First-principles data

mBJ gives B20 CoSi (biaxial ε_∥ = -1.5%, (001) plane) a calculated band gap of 0.00 eV.
WC gives a 2D form of MnPS3 (remark: not the ground state) a magnetic moment of 0.95 μB/atom.
WC gives ordered CdSe0.75Te0.25 (No. 8) (strained +2.25% in shear between [010] and [100]) a calculated band gap of 0.36 eV.
GLLB-SC predicts that zinc-blende ZnS (F-43m) has an electron effective mass of 0.20 m_e. When it is measured, the electron mass is 0.2 m_e (infrared cyclotron resonance in pulsed fields).